CoB (#62), under biaxial strain of +1.5% in the (100) plane | r2SCAN (remark: doubtful: two programs disagree under PBEsol) | extinction coefficient k at 589 nm 3.783 | extinction coefficient k at 193 nm 1.838
rhombohedral S (R-3), -2.25% biaxial strain in the (11-20) plane | HSE06+D3 (remark: doubtful: two programs disagree under rev-vdW-DF2) | c-axis lattice parameter 4.430 Å [lab value: unstrained S (rhombohedral, R-3): a = 10.9, c = 4.27 Å]
ZrFe₂B₄ (#71), with the lattice vectors of TaFe₂B₄ | r2SCAN | total magnetic moment per atom 0.42 μ_B/atom
Mg₃Zn₃P₄ (#215) | MACE-MPA-0 (machine-learned potential) (remark: without LO-TO splitting) | highest optical phonon frequency at Γ 308 cm-1
Ag₂Cu₅ (#139), initial symmetry I4/mmm | BEEF-vdW (remark: doubtful: it includes the strain energy of another functional's geometry) | formation energy per atom 0.08 eV per atom
CuGa₂S₄ (#164) | HSE06 | computed E_gap 0.00 eV
AgSnBi (#215) | HSE12+SOC | computed E_gap 0.00 eV
Pd₅Ni₄ (#71) | SevenNet-0 (machine-learned potential) | arithmetic mean of the Voigt and Reuss shear moduli 44.45 GPa | polycrystalline Young's modulus (Hill) 123.7 GPa | Poisson's ratio (Hill) 0.391 | polycrystalline P-wave velocity 4.869 km/s | vt (polycrystal) 2.060 km/s | Debye temperature ΘD from the average sound velocity 291.1 K
delta′-NbN (P63/mmc), at 1.5 GPa, started as NiAs type | PBEsol | atomic volume 10.6 A^3/atom [lab value: NbN (P63/mmc) at ambient pressure: volume = 10.55 Å³/atom (diffraction)]
Sr₂In₆Ga (#164) | MACE-MPA-0 (machine-learned potential) | arithmetic mean of the Voigt and Reuss shear moduli 11.47 GPa | polycrystalline Young's modulus (Hill) 30.79 GPa | C11 46.65 GPa | C12 24.13 GPa | C13 25.60 GPa | C33 49.10 GPa
Fe₂Sb₃ (#167), (0001) plane strained biaxially by +1.5%, remaining dimensions unchanged | r2SCAN+rVV10 (remark: doubtful) | orbital moment of the most magnetic element 0.097 μ_B | E(ε) − E(0) 3.536 meV atom⁻¹ | mean in-plane normal stress in the tension-positive convention 1.814 GPa
Sr₃Zn₆Al₃PbGe₂ (#42) | PET-OMat-S (machine-learned potential) | lowest zone-centre optic mode frequency (negative when imaginary) 54.80 cm-1
YLu₂Au₃ (#123) | PBEsol | formation energy per atom -0.89 eV per atom
CoIn₂Si₂ (#12) | r2SCAN | average In-site bond length (first coordination sphere) 3.016 Å
C₁₈H₁₀Cl₂ (#2), external pressure of 3 GPa | r2SCAN+D3(BJ)-ATM | orientationally averaged effective hole mass (harmonic average) 2.096 m_0
Mg2GeO4 (Cmc21) | PBEsol | me* 0.32 m_0